| formula | space group | case | functional | result | lab value |
|---|---|---|---|---|---|
| Sc6RuTe2 | P-62m | -1.5% uniaxial strain along [1-100] | r2SCAN | lattice constant a 7.687 Å; unit-cell edge length c 3.852 Å; theoretical density 5.195 g/cm³; mean distance to the closest neighbouring atom 2.821 Å; minimum distance from Sc to its nearest neighbors 2.576 Å; longest Sc bond length in the first coordination shell 3.488 Å | unstrained Sc6RuTe2 (P-62m): a = 7.689, c = 3.835 Å (polycrystal, 1.5 K, neutron diffraction) |
| TaPtSi | Pnma | +1.5% biaxial strain in the (001) plane | r2SCAN | lattice constant a 6.531 Å; cell length b 3.859 Å; unit-cell edge length c 7.296 Å; theoretical density 14.60 g/cm³; mean distance to the closest neighbouring atom 2.465 Å; minimum distance from Pt to its nearest neighbors 2.377 Å | TaPtSi (Pnma): a = 6.399, b = 3.815, c = 7.367 Å (powder XRD, on the paper's own axes) |
| Y5Cu4Ga | P4/mmm | - | r2SCAN | lattice constant a 3.483 Å; unit-cell edge length c 17.46 Å; theoretical density 6.023 g/cm³; mean distance to the closest neighbouring atom 3.009 Å; minimum distance from Y to its nearest neighbors 2.998 Å; longest Y bond length in the first coordination shell 3.680 Å | - |
| Pb2CdSnTe4 | R3m | -1.5% uniaxial strain along [0001] | HSE06 | lattice constant a 4.531 Å; unit-cell edge length c 43.21 Å; theoretical density 7.495 g/cm³; average lateral strain 0.500 % | - |